- C7H15NO4 (space group P21): r2SCAN+rVV10 volume 7.4 Å³ per atom
- C3 Cs2 O9 Pb2 (space group #199): r2SCAN electrons per atom (filled shells, C 2p) 1.4, band centre from the valence band top (filled shells, C 2p) -6.28 eV, electrons per atom (filled shells, O 2p) 4.8, band centre from the valence band top (filled shells, O 2p) -3.44 eV
- Ag2 Al1 Ca1 Ga1 (space group #44): r2SCAN elastic constant (C44) 18.1 GPa, elastic constant (C55) 22.4 GPa, elastic constant (C66) 19.0 GPa
- C₆H₆CeNO₈S (space group #2): r2SCAN+rVV10 site moments (Ce) 0.94 μB
- Ac1 Mg2 N4 Nb1 (space group #31): r2SCAN mean Bader charge (Mg) 1.69 e, mean Bader charge (Ac) 2.03 e, mean Bader charge (Nb) 2.29 e, mean Bader charge (N) -1.93 e
- Al(NO3)(SeO4)·7H2O (space group P-1): r2SCAN+rVV10 electrons per atom (filled shells, Se 4p) 1.4, band centre from the valence band top (filled shells, Se 4p) -5.48 eV, electrons per atom (filled shells, O 2p) 4.9, band centre from the valence band top (filled shells, O 2p) -3.52 eV
- Ag2 Al1 Ba1 Ga1 (space group #44): r2SCAN permittivity at 633 nm (ε1) -9.4, permittivity at 633 nm (ε2) 19
- Ba1 Ca6 Sr2 (space group #187): r2SCAN formation energy 0.05 eV per atom
- Mg3Au4Al7 (space group C2/m): r2SCAN electrons per atom (filled shells, Au 5d) 9.6, band centre from the Fermi level (filled shells, Au 5d) -6.02 eV, electrons per atom (filled shells, Al 3p) 2.5, band centre from the Fermi level (filled shells, Al 3p) -4.00 eV
- Ce1 Cu1 Ge2 (space group #63): r2SCAN nearest neighbours (Cu–Ge) 2.36 Å, nearest neighbours (Ce–Ge) 3.21 Å
- H3 O19 S1 V3 Zn7 (space group #186): r2SCAN mean electron effective mass 9.80 electron masses
- Au1 Ta1 Zn2 (space group #123): r2SCAN interband ε2 (0.5 eV) 49, interband ε2 (0.75 eV) 39, interband ε2 (1 eV) 33, interband ε2 (1.25 eV) 33, interband ε2 (1.5 eV) 23, interband ε2 (2 eV) 17
- Sc3 Sn1 (space group #59): r2SCAN electrons per atom (filled shells, Sc 3d) 1.9, band centre from the Fermi level (filled shells, Sc 3d) -1.16 eV, electrons per atom (filled shells, Sn 5s) 1.4, band centre from the Fermi level (filled shells, Sn 5s) -7.89 eV, electrons per atom (filled shells, Sn 5p) 3.4, band centre from the Fermi level (filled shells, Sn 5p) -2.66 eV
- Sr3Ag2Sn4 (space group C2/m): r2SCAN nearest neighbours (Ag–Sn) 2.69 Å, nearest neighbours (Sr–Ag) 3.52 Å, nearest neighbours (Sr–Sn) 3.53 Å
- Ca1 Ir1 La1 (space group #62), 193Ir Mössbauer spectrum: r2SCAN isomer shift against Ir metal (Ir) 2.50 mm/s
- Rb5AmO4 (space group Pmmn): r2SCAN+rVV10 mean electron effective mass 0.61 electron masses
- Al2 Ca1 Pt1 (space group #160): r2SCAN absorption of a small sphere in water (400 to 700 nm) 34 μm²/μm³, absorption of a small sphere in water (700 to 1350 nm) 8.2 μm²/μm³
- Ag9 Ca2 Sr1 (space group #166): r2SCAN states at the Fermi level per eV per atom of its element (Sr 4d) 0.44, states at the Fermi level per eV per atom of its element (Ca 3d) 0.43, states at the Fermi level per eV per atom of its element (Ag 4d) 0.038
- C1 O3 Tl1 (space group #148): r2SCAN volume 14.7 Å³ per atom
- Hf1 Nb1 Ti1 (space group #12): r2SCAN formation energy 0.06 eV per atom
- cobalt sulphate (space group #216): HSE06 calculated band gap 4.79 eV
- Mg1 O4 V2 (space group #15): r2SCAN+U nearest neighbours (V–O) 1.90 Å, nearest neighbours (Mg–O) 2.06 Å
- L21 Cu₂ZnAl (space group #225): r2SCAN permittivity at 633 nm (ε1) 6.2, permittivity at 633 nm (ε2) 27
- Ag1 As1 S2 (space group #15): r2SCAN volume 20.6 Å³ per atom [expt.: Ag1 As1 S2 (R-3): volume = 21.44 Å³/atom (diffraction)]